Computed values

GeBi2Te4 (space group R-3m, no. 166), [11-20] axis strained uniaxially by -2.4%; DFT-LDA (remark: doubtful); effective mass of electrons: 0.08 m_e
CO2 phase I, at a pressure of 2 GPa; rev-vdW-DF2; effective mass of electrons: 0.75 m_e
InGaSTe (space group Ima2), at 4.5 GPa; TASK; effective mass of electrons: 0.32 m_e
Ba5Sb2OS (space group P4/mmm, no. 123); r2SCAN meta-GGA; effective mass of electrons: 0.27 m_e
C26H16O2 (space group P21/c, no. 14), at a pressure of 1.5 GPa; r2SCAN+D4; effective mass of electrons: 1.15 m_e
C16H12Te2 (space group P21/c, no. 14); HSE06+D3 (remark: doubtful); effective mass of electrons: 7.62 m_e
MgSiO3 (space group P21/c, no. 14), biaxially strained by +3% in the (100) plane, cell otherwise fixed; DFT-LDA; effective mass of electrons: 0.43 m_e
15R-ZnS (space group R3m, no. 160), [1-100], [11-20] shear strain component = +2.25%; DFT (PBEsol); effective mass of electrons: 0.17 m_e; vs experimental value: unstrained ZnS (F-43m): electron mass 0.2 m_e (infrared cyclotron resonance in pulsed fields)
ZrMnIrGe (space group F-43m, no. 216); MS2; effective mass of electrons: 2.38 m_e
chalcopyrite CdSnP2; r2SCAN meta-GGA; effective mass of electrons: 0.07 m_e; vs experimental value: electron mass 0.036 m_e (chalcopyrite, 300 K)
Ca2AuO2Cl (space group R-3m, no. 166), (0001) plane strained biaxially by +1%; HSE06 hybrid DFT; effective mass of electrons: 0.53 m_e
Cu2ZnCdGa2S6 (space group P1, no. 1), (001) plane strained biaxially by -1.2%; r2SCAN meta-GGA; effective mass of electrons: 0.17 m_e